DFT results

ordered In0.125Ga0.625Al0.25N (P-4m2, No. 115), N-site P (P_N) (next to 1 Al and 3 Ga), 1/16 substitution by PBE0 → calculated widest gap near the Fermi level 3.074 eV, calculated gap between filled and empty levels 3.074 eV
TlGeSbBr6 (P312, No. 149), neutral interstitial H (H_i), 27-atom supercell by HSE06 → calculated widest gap near the Fermi level 2.521 eV, calculated gap between filled and empty levels 2.521 eV, net spin moment of the cell 1 μB, largest spin moment on one atom 0.374 μB
indium gallium phosphide (InGa2P3) (Pmn21, No. 31) by HSE06 → calculated widest gap near the Fermi level 2.069 eV, calculated gap between filled and empty levels 2.069 eV
SnGeSi4N8 (I-4), neutral Ge interstitial, 28-atom cell by r2SCAN+rVV10 → calculated widest gap near the Fermi level 0.611 eV, calculated gap between filled and empty levels 0.611 eV
Cs2UO2Cl4 (C2/m, No. 12) by AM05 → calculated widest gap near the Fermi level 2.379 eV, calculated gap between filled and empty levels 2.379 eV
scandium indium gallium nitride (ScIn2Ga3N6) (P3m1, No. 156), Ga-site Pb (Pb_Ga) (site 2 of 3), 8.33% Pb doping by HSE06 (remark: doubtful) → calculated widest gap near the Fermi level 0.869 eV
thorium thallium fluoride (ThTl2F6) (P-62m, No. 189), neutral Tl self-interstitial (Tl_i), 27-atom supercell by HSE06 (remark: doubtful: the cell, or its vacuum, may be too small for this result) → calculated widest gap near the Fermi level 1.627 eV
CuC4N2H4Cl2, Cu-site Hg (Hg_Cu) in a sheet, 1/4 substitution by r2SCAN+D3(BJ)-ATM → calculated widest gap near the Fermi level 1.109 eV, calculated gap between filled and empty levels 1.109 eV
ordered Si3.5Ge1.5C2 (R3, No. 146), neutral C vacancy (V_C) (site 2 of 2), 42-atom supercell by TASK → calculated widest gap near the Fermi level 0.629 eV, calculated gap between filled and empty levels 0.000 eV
lithium cadmium aluminum selenide (LiCd2AlSe4) (I-4, No. 82), neutral Al vacancy (V_Al), 40-atom supercell by PBEsol0 (remark: doubtful: the run may have ended in a false, metastable or unconverged electronic or spin state) → calculated widest gap near the Fermi level 1.265 eV, calculated gap between filled and empty levels 0.000 eV, largest spin moment on one atom 0.220 μB
wolframite-type ScNbO4 (P2/c), Li substituting for Sc, 1 in 8 by r2SCAN+rVV10 → calculated widest gap near the Fermi level 3.498 eV, calculated gap between filled and empty levels 0.370 eV [experimental value: undoped ScNbO4 (monoclinic wolframite-type, P2/c): band gap 4.8 eV (powder, UV-vis diffuse reflectance)]
ordered Cd0.75Zn0.25Se0.75Te0.25 (Pm, No. 6), Zn-site Hg (Hg_Zn), 1/4 substitution by DD-PBE0 → calculated widest gap near the Fermi level 1.382 eV, calculated gap between filled and empty levels 1.382 eV
rubidium lanthanum molybdenum oxide (RbLaMo2O8) (P4/nnc, No. 126), neutral Mo vacancy (V_Mo), 24-atom supercell by HSE06 → calculated widest gap near the Fermi level 1.826 eV, calculated gap between filled and empty levels 1.826 eV, net spin moment of the cell 2 μB, largest spin moment on one atom 0.344 μB
rubidium gallium bromide (RbGaBr6) (P1, No. 1), Br-site S (S_Br) (site 3 of 6), 1/18 substitution by PBEsol → calculated widest gap near the Fermi level 1.157 eV, calculated gap between filled and empty levels 0.555 eV
magnesium tantalum oxide (MgTa2O6) (P42/mnm, No. 136), Mg-site Bi (Bi_Mg), 1/4 substitution by r2SCAN+D3(BJ) → calculated widest gap near the Fermi level 2.463 eV, calculated gap between filled and empty levels 0.000 eV [experimental value: MgTa2O6 (P42/mnm): optical gap 4.28 eV (at an unstated temperature, from the absorption edge in transmission, on a single crystal)]
FrAt (Pm-3m, No. 221), At-site Br (Br_At), 1/16 substitution by r2SCAN → calculated widest gap near the Fermi level 3.195 eV, calculated gap between filled and empty levels 3.195 eV
potassium lanthanum titanium oxide (KLaTi2O6) (P4/mmm, No. 123) by HSE06 → calculated widest gap near the Fermi level 3.283 eV, calculated gap between filled and empty levels 3.283 eV
Na5CuO2Te (P4/mmm, No. 123) by r2SCAN+D3(BJ) → calculated widest gap near the Fermi level 1.891 eV, calculated gap between filled and empty levels 1.891 eV
YAgSSe (P21, No. 4) by HSE06 → calculated widest gap near the Fermi level 1.938 eV, calculated gap between filled and empty levels 1.938 eV
BaCu4Se3 (Cmcm), neutral Ba vacancy, 32-atom cell by r2SCAN+D3(BJ)+SOC → calculated widest gap near the Fermi level 0.570 eV, calculated gap between filled and empty levels 0.000 eV
In5AlP5Sb (P3m1), Ge substituting for P (site 2 of 5), 1 in 15 by HSE06 → calculated widest gap near the Fermi level 0.529 eV, calculated gap between filled and empty levels 0.000 eV
KAsS3 (P21) by HSE06 → calculated widest gap near the Fermi level 2.734 eV, calculated gap between filled and empty levels 2.734 eV
scandium zirconium tantalum oxide (ScZrTaO6) (P42nm, No. 102), neutral antisite Zr on the Ta sublattice (Zr_Ta), 36-atom supercell by HSE06 → calculated widest gap near the Fermi level 4.835 eV, calculated gap between filled and empty levels 0.000 eV
Mg2Pb3S3Se2 (C2/m, No. 12), S-site As (As_S) (next to 3 Mg and 3 Pb), 1/9 substitution by PBEsol → calculated widest gap near the Fermi level 0.347 eV, calculated gap between filled and empty levels 0.000 eV
Pb3Sn2SeTe4 (Cm, No. 8) by vdW-DF-cx → calculated widest gap near the Fermi level 0.336 eV, calculated gap between filled and empty levels 0.336 eV
cadmium mercury zinc sulfide (Cd3HgZn3S7) (R3m, No. 160), neutral Cd vacancy (V_Cd) (site 2 of 3), 42-atom supercell by HISS (remark: doubtful: the moment doesn't fit the electron count, so bands are partly filled on this k-mesh) → calculated widest gap near the Fermi level 1.843 eV, calculated gap between filled and empty levels 0.000 eV, net spin moment of the cell 1 μB, largest spin moment on one atom 0.536 μB
scandium zinc vanadium oxide (Sc2ZnVO6) (P1, No. 1) by r2SCAN+D3(BJ) → calculated widest gap near the Fermi level 1.734 eV, calculated gap between filled and empty levels 0.734 eV
Ba2Zn2O2SeTe (P3m1), As substituting for Se, 1 in 4 by HLE16 → calculated widest gap near the Fermi level 2.737 eV, calculated gap between filled and empty levels 0.000 eV
Al6C3N2 (R-3m, No. 166), Al-site Rh (Rh_Al) (next to 1 N), 1/24 substitution by CAM-B3LYP (remark: doubtful: the moment doesn't fit the electron count, so bands are partly filled on this k-mesh) → calculated widest gap near the Fermi level 1.856 eV, calculated gap between filled and empty levels 0.000 eV, net spin moment of the cell 1 μB, largest spin moment on one atom 0.556 μB
GaAl3B2As6 (P3m1) by DSH → calculated widest gap near the Fermi level 1.038 eV, calculated gap between filled and empty levels 1.038 eV
strontium zinc oxide (SrZnO2) (R-3m, No. 166), O-site P (P_O), 1/14 substitution by AM05 → calculated widest gap near the Fermi level 1.443 eV, calculated gap between filled and empty levels 0.000 eV [experimental value: SrZnO2 (Pnma): band gap 3.95 eV (nanostructure, optical absorption edge)]
ordered In0.5Ga0.5Se0.875Te0.125 (Pm, No. 6) by HSE06+D3(BJ) → calculated widest gap near the Fermi level 1.265 eV, calculated gap between filled and empty levels 1.265 eV